{"formula": "hexagonal WN", "sg": "P6_3mc", "case": "(0001) biaxial strain, ε = +1.5%", "xc": "PBEsol", "density of states within about 0.2 eV of the Fermi energy [states/eV per atom]": 0.688, "mean carrier speed at the Fermi energy [10⁵ m/s]": 3.848, "strain energy per atom [meV atom⁻¹]": 6.422, "half-trace of the in-plane stress tensor (compression negative) [GPa]": 6.406}
{"formula": "orthorhombic InCuCoSb", "sg": "Pmn2_1", "case": "(001) plane strained biaxially by +2.4%, remaining dimensions unchanged", "xc": "optB88-vdW", "density of states within about 0.2 eV of the Fermi energy [states/eV per atom]": 0.703}
{"formula": "cubic Na", "sg": "Im-3m", "case": "at p = 2 GPa", "measured": "Na (Im-3m) at ambient pressure: plasma energy = 5.7 eV (by fitting optical data)", "xc": "PBE", "density of states within about 0.2 eV of the Fermi energy [states/eV per atom]": 0.415, "mean carrier speed at the Fermi energy [10⁵ m/s]": 11.20, "intraband plasma frequency ωp (isotropic average) [eV]": 6.519, "ρ × λ (directional average) [10⁻¹⁶ Ω m²]": 12.52}
{"formula": "Ag2AuSn", "sg": "P3m1", "case": "on the lattice of Ag2CuSn", "xc": "WC", "remark": "doubtful", "density of states within about 0.2 eV of the Fermi energy [states/eV per atom]": 0.287}
{"formula": "Ta2MoVC4", "sg": "R-3m", "xc": "revPBE", "density of states within about 0.2 eV of the Fermi energy [states/eV per atom]": 0.367}
{"formula": "Ca2MnFeSi2", "sg": "P-4m2", "xc": "PBE", "density of states within about 0.2 eV of the Fermi energy [states/eV per atom]": 0.574, "DOS spin polarization near EF [%]": -16.02, "largest local spin magnetic moment μ_spin [μ_B]": 2.054}
{"formula": "tetragonal GaGe", "sg": "I-4m2", "xc": "PBE+SOC", "density of states within about 0.2 eV of the Fermi energy [states/eV per atom]": 0.482, "mean carrier speed at the Fermi energy [10⁵ m/s]": 10.87}
{"formula": "orthorhombic VTa2CN2", "sg": "Amm2", "xc": "PBE", "density of states within about 0.2 eV of the Fermi energy [states/eV per atom]": 0.212}
{"formula": "orthorhombic Sn8PtPd", "sg": "C222", "case": "uniaxial strain ε = +1.5% along [100]", "xc": "LAK", "density of states within about 0.2 eV of the Fermi energy [states/eV per atom]": 0.316, "strain energy per atom [meV atom⁻¹]": 1.734, "longitudinal stress in uniaxial tension (+) or compression (−) [GPa]": 1.398}
{"formula": "SnHfSe2Te2", "case": "two-dimensional structure, biaxial strain ε∥ = -1%", "xc": "PBEsol", "density of states within about 0.2 eV of the Fermi energy [states/eV per atom]": 0.246, "strain energy per atom [meV atom⁻¹]": 2.010, "mean normal membrane stress (tension positive) [N/m]": -0.716}
{"formula": "hexagonal SnGaZr6", "sg": "P-6m2", "xc": "PBE", "remark": "doubtful: the average over energy may be far from the value at the Fermi level itself, and can even change the other way", "density of states within about 0.2 eV of the Fermi energy [states/eV per atom]": 0.644}
{"formula": "tetragonal MoTiN", "sg": "I-4m2", "case": "+2% uniaxial deformation along [001], cell otherwise fixed", "xc": "LDA", "density of states within about 0.2 eV of the Fermi energy [states/eV per atom]": 0.549, "strain energy per atom [meV atom⁻¹]": 4.618, "longitudinal stress in uniaxial tension (+) or compression (−) [GPa]": 6.022}
{"formula": "BiSb3Te6", "sg": "Cm", "case": "+1% biaxial strain in the (001) plane", "xc": "PBE+D3(BJ)", "remark": "doubtful: the k-mesh, or the interpolation on it, may be too coarse", "density of states within about 0.2 eV of the Fermi energy [states/eV per atom]": 0.057}
{"formula": "tetragonal NbZrSr2O6", "sg": "P4/mmm", "case": "relaxed from P4/mmm", "xc": "SCAN", "density of states within about 0.2 eV of the Fermi energy [states/eV per atom]": 0.228}
{"formula": "tetragonal MnTiBa2Sb4", "sg": "I-4m2", "xc": "PBEsol", "remark": "doubtful", "density of states within about 0.2 eV of the Fermi energy [states/eV per atom]": 0.522, "DOS spin polarization near EF [%]": -77.93, "largest local spin magnetic moment μ_spin [μ_B]": 3.567}
{"formula": "orthorhombic Mo5W3", "sg": "Cmm2", "case": "uniaxial strain ε = +3.6% along [100]", "xc": "r2SCAN", "density of states within about 0.2 eV of the Fermi energy [states/eV per atom]": 0.568, "strain energy per atom [meV atom⁻¹]": 23.00, "longitudinal stress in uniaxial tension (+) or compression (−) [GPa]": 13.31}
{"formula": "cubic ZnMg", "sg": "Pm-3m", "case": "at p = 5 GPa", "xc": "LDA", "density of states within about 0.2 eV of the Fermi energy [states/eV per atom]": 0.292, "mean carrier speed at the Fermi energy [10⁵ m/s]": 12.76}
{"formula": "orthorhombic Cu3Se2", "sg": "Cmm2", "case": "(001) biaxial strain, ε = -2.4%", "xc": "PBEsol", "density of states within about 0.2 eV of the Fermi energy [states/eV per atom]": 0.790}
{"formula": "BiAlPAs", "sg": "P3m1", "case": "on the lattice of InAlPAs", "xc": "PBE", "density of states within about 0.2 eV of the Fermi energy [states/eV per atom]": 0.262, "mean carrier speed at the Fermi energy [10⁵ m/s]": 5.638}
{"formula": "ε-SnAg3", "sg": "Pmmn", "xc": "PBE", "density of states within about 0.2 eV of the Fermi energy [states/eV per atom]": 0.290}
{"formula": "B2 OsTi", "xc": "PBEsol", "density of states within about 0.2 eV of the Fermi energy [states/eV per atom]": 0.213}
{"formula": "tetragonal Pb2Ti2Ca", "sg": "P4/nmm", "xc": "LAK", "density of states within about 0.2 eV of the Fermi energy [states/eV per atom]": 1.206}
{"formula": "B2 RhAl", "sg": "Pm-3m", "case": "at 10 GPa", "measured": "RhAl (Pm-3m) at ambient pressure: melting point = 2333 K (phase-diagram study by thermal analysis)", "xc": "r2SCAN", "density of states within about 0.2 eV of the Fermi energy [states/eV per atom]": 0.218, "mean carrier speed at the Fermi energy [10⁵ m/s]": 6.503, "temperature of fusion (T_fus) [K]": 3184}
{"formula": "W2NbS5Se", "case": "two-dimensional structure", "xc": "PBEsol", "density of states within about 0.2 eV of the Fermi energy [states/eV per atom]": 0.377}